Simulation summary

Task: estimate the r²SCANh result for hexagonal Ag1 As1 Ca1 (P6_3mc) (on the lattice of CaAgSb).
Answer: calculated band gap 0.4 eV

Task: estimate the hybrid DFT (HSE06) result for hexagonal Au1 Cd5 (P-62m) (on the lattice of AuAg5).
Answer: calculated band gap 0.0 eV

Task: estimate the TPSSh result for rhombohedral ScCuO2 (-2.4% uniaxial strain along [1-100]).
Answer: calculated band gap 3.0 eV
When unstrained ScCuO2 (3-layer polytype, R-3m) is measured, the optical gap is 3.88 eV (powder, UV-vis absorption spectra).

Task: estimate the HSEsol result for trigonal Ge2 S1 Se2 Te1 (P3m1).
Answer: calculated band gap 0.0 eV